DFT results

BaFe2Se3 in #62; RPBE; longitudinal sound velocity 2.69 km/s; transverse sound velocity 1.43 km/s; θ_D 152 K; vs measured: Debye temperature = 205 K (orthorhombic, double chains of edge-sharing FeSe4 tetrahedra, single crystal, calorimetric, heat capacity)
δ-hafnium nitride; vdW-DF3-opt2; longitudinal sound velocity 6.01 km/s; transverse sound velocity 3.41 km/s; θ_D 491 K; vs measured: Debye temperature = 291 K (NaCl type, 298 K, diffraction, X-ray Debye-Waller factors)
Laves phase CsBi2 in #227; optB86b-vdW; longitudinal sound velocity 2.43 km/s; transverse sound velocity 1.22 km/s; θ_D 122 K; vs measured: Debye temperature = 123 K (single crystal, calorimetric, low-temperature specific heat)
ferroselite (iron diselenide); BLYP; longitudinal sound velocity 5.51 km/s; transverse sound velocity 3.44 km/s; θ_D 430 K; vs measured: Debye temperature = 366 K (calorimetric, near 0 K, from T^3 law)
fcc iridium in #225; DFT (PBEsol); longitudinal sound velocity 5.60 km/s; transverse sound velocity 3.27 km/s; θ_D 447 K; vs measured: longitudinal speed of sound = 5.416 km/s (cubic, 0 K), transverse speed of sound = 3.042 km/s (polycrystal, 293 K), Debye temperature = 420 K (cubic)
hafnium indium carbide MAX phase; BEEF-vdW; longitudinal sound velocity 4.77 km/s; transverse sound velocity 2.89 km/s; θ_D 363 K; vs measured: Debye temperature = 330 K (211 MAX phase, calorimetric)
hcp hafnium in #194; revPBE; longitudinal sound velocity 3.71 km/s; transverse sound velocity 2.08 km/s; θ_D 242 K; vs measured: longitudinal speed of sound = 3671 m/s, transverse speed of sound = 2000 m/s (hcp), Debye temperature = 252 K (low-temperature value)
barium manganese arsenide (BaMn2As2) in #139; AM05; longitudinal sound velocity 3.98 km/s; transverse sound velocity 2.35 km/s; θ_D 281 K; vs measured: Debye temperature = 246 K (tetragonal ThCr2Si2-type, calorimetric, low-temperature heat capacity)
half-Heusler MnNiSb; optB88-vdW; longitudinal sound velocity 4.80 km/s; transverse sound velocity 2.50 km/s; θ_D 323 K; vs measured: Debye temperature = 312 K (bulk value, inelastic neutron scattering)
Ca3Al2Si3O12 in Ia-3d; DFT (r2SCAN); longitudinal sound velocity 9.36 km/s; transverse sound velocity 5.49 km/s; θ_D 831 K; vs measured: longitudinal speed of sound = 9.31 km/s (grossular, 298 K, Voigt-Reuss-Hill average), transverse speed of sound = 5.43 km/s (grossular, 298 K, Voigt-Reuss-Hill average), Debye temperature = 824 K (grossular garnet, 300 K)
Na2Ti2As2O in I4/mmm; vdW-DF-cx; longitudinal sound velocity 5.21 km/s; transverse sound velocity 2.85 km/s; θ_D 358 K
LaTi2Al20 in Fd-3m; r2SCAN+D3; longitudinal sound velocity 7.60 km/s; transverse sound velocity 4.65 km/s; θ_D 596 K